Compound & Symmetry & Case & Method & Remark & Result & expt. \\
\hline
Pd3In & Pm-3m, cubic & Cu_In, x_Cu = 12.5% & r2SCAN meta-GGA & - & lattice constant a 3.981 Å; average of the 12 shortest interatomic distances from the doping site 2.775 Å; volume change per atom -1.398 % & - \\
Cu2HgSnS2Te2 & C2, monoclinic & Mg_Cu, substitution level 1/8 & r2SCAN meta-GGA & - & average DOS within approximately ±0.4 eV of the Fermi level 0.213 states/eV per atom & - \\
Ti2TeSe6 & C2/m, monoclinic & two-dimensional (2D) nanosheet, thickness 1 layer & HSE06+D3(BJ) & - & electron affinity 4.89 eV & - \\
Zr2AuGe2 & P4/mbm, tetragonal & (100) surface, thickness t = 6.8 Å & HSE06 hybrid DFT & - & work function Φ 3.42 eV & - \\
Sn2Ge3Se4Te & Cm & neutral Se-on-Sn antisite (next to 4 Se and 2 Te), 30-atom cell, from the pure elements & HSE06 hybrid DFT & doubtful: it includes the strain energy of another functional's geometry & defect formation enthalpy ΔH_f 1.61 eV & - \\
SmPdZn & P-62m, hexagonal & - & optPBE-vdW & - & net spin moment 1.98 Bohr magnetons per atom & - \\
RbK2LaI6 & R3, rhombohedral & neutral La_K (site 1 of 2), 30 atoms/cell & HSE06 hybrid DFT & - & computed max. energy gap near E_F 3.619 eV; computed HOMO-LUMO energy gap ΔE_HL 0.850 eV & - \\
LaPtAuAl2 & - & thin (100)-oriented layer, around 9 Å in thickness, indices relative to the ordered structure's axes & WC & - & average DOS within approximately ±0.2 eV of the Fermi level 0.621 states/eV per atom & - \\
Sn3Ge5Si4 & Cm, monoclinic & In_Sn (next to 3 Ge and 1 Sn), substitution level 1/9 & DFT-LDA & - & computed HOMO-LUMO energy gap ΔE_HL 0.000 eV & - \\
Mg2Ga2Al3 & C2/m, monoclinic & (100) surface, thickness t = 14.2 Å & vdW-DF-cx & - & work function Φ 3.75 eV & - \\
UN & Fm-3m & - & HISS & - & computed VBM–CBM gap 0.00 eV & band gap 0 eV (a metal, no gap) \\
Sr4Ag & Pm-3m, cubic & neutral N_i, 35 atoms/cell & DFT (PBEsol) & - & average DOS within approximately ±0.4 eV of the Fermi level 0.918 states/eV per atom & - \\
In4GaN5 & Imm2, orthorhombic & neutral In_i, 30 atoms/cell & r²SCAN+D3(BJ)-ATM & - & computed HOMO-LUMO energy gap ΔE_HL 0.000 eV & - \\
YZnNiGe2 & I-4m2, tetragonal & (100) surface, thickness t = 4.0 Å & r²SCAN+rVV10 & doubtful & work function Φ 4.11 eV & - \\
NiAs-type IrSb & - & (11-20) surface, thickness t = 8.0 Å & r2SCAN meta-GGA & - & average nearest-neighbour interatomic distance 2.610 Å; vertical distance between the film's topmost and bottommost nuclei 6.437 Å; shortest interatomic distance d_min 2.549 Å & - \\
C7NH3S & P1, triclinic & - & HSE06+D3(BJ) & doubtful: this method may have relaxed the cell to another structure than the given one & computed VBM–CBM gap 2.08 eV & - \\
PdSi2 & Pnnm & - & LAK & - & computed VBM–CBM gap 0.00 eV & - \\
YCuF6 & R-3, rhombohedral & - & HSE06 hybrid DFT & - & computed max. energy gap near E_F 5.346 eV; computed HOMO-LUMO energy gap ΔE_HL 4.113 eV; max. atomic spin moment m_s 1.341 Bohr magnetons & - \\
thiogallate-type CdAl2S4 & - & Zn_Al (site 2 of 2), substitution level 1/10 & DFT (PBEsol) & - & substitution energy E_sub 2.60 eV & - \\
Hf4CuZn3 & P4/mmm, tetragonal & (110) surface, thickness t = 4.6 Å & r²SCAN+D3(BJ) & doubtful & average DOS within approximately ±0.2 eV of the Fermi level 0.846 states/eV per atom & - \\
Ba2IrAuGe & P4/nmm, tetragonal & (110) surface, thickness t = 4.3 Å & HSE12s & - & work function Φ 2.92 eV & - \\
Ir3RhIn4 & I4/mmm & neutral Ir vacancy (14-fold site), 32-atom cell, from the pure elements & r²SCAN+SOC & doubtful: it includes the strain energy of another functional's geometry & defect formation enthalpy ΔH_f -0.32 eV & - \\
ScAuSn & P6_3mc, hexagonal & - & DFT (PBEsol) & - & average DOS within approximately ±0.2 eV of the Fermi level 0.243 states/eV per atom & - \\
MgCoNi2C & P4/mmm, tetragonal & neutral Va_Ni, 30 atoms/cell & DFT (PBEsol) & - & average DOS within approximately ±0.4 eV of the Fermi level 0.601 states/eV per atom & - \\
MgSc2Se4 & P-42m, tetragonal & - & DFT-LDA & - & computed VBM–CBM gap 2.09 eV & MgSc2Se4 (Fd-3m): band gap 2.3 eV (powder, optical absorption) \\
La3FeO6 & Cmc2_1, orthorhombic & N_O (site 3 of 4), x_N = 8.33% & PBE0 & doubtful & computed max. energy gap near E_F 2.735 eV & - \\
CaInF6 & Fm-3m, cubic & (001) surface, thickness t = 17.2 Å & PET-MAD-S 1.6 (machine-learned potential) & - & E_surf 0.35 J m⁻² & - \\
LaAg2Zn & R-3m, rhombohedral & (11-20) surface, thickness t = 6.9 Å & DFT (PBEsol) & - & work function Φ 3.60 eV & - \\
Ir2AuTe4 & Fd-3m, cubic & I_Te, substitution level 1/32 & BLYP & - & average DOS within approximately ±0.4 eV of the Fermi level 0.375 states/eV per atom & - \\
GeSiC & P1, triclinic & Pb_Ge (site 3 of 4), substitution level 1/8 & PET-OMat-S (machine-learned potential) & - & substitution energy E_sub 1.45 eV & - \\
La2Rh3PtP4 & C222, orthorhombic & neutral Pt_Rh (4-fold site), 30-atom supercell, referenced to the pure elements & PET-OMat-S (machine-learned potential) & - & defect formation enthalpy ΔH_f 0.08 eV & - \\
Sr2AuCu3Sn4 & C222, orthorhombic & Ca_Sr, substitution level 1/6 & r2SCAN meta-GGA & - & average DOS within approximately ±0.4 eV of the Fermi level 0.381 states/eV per atom & - \\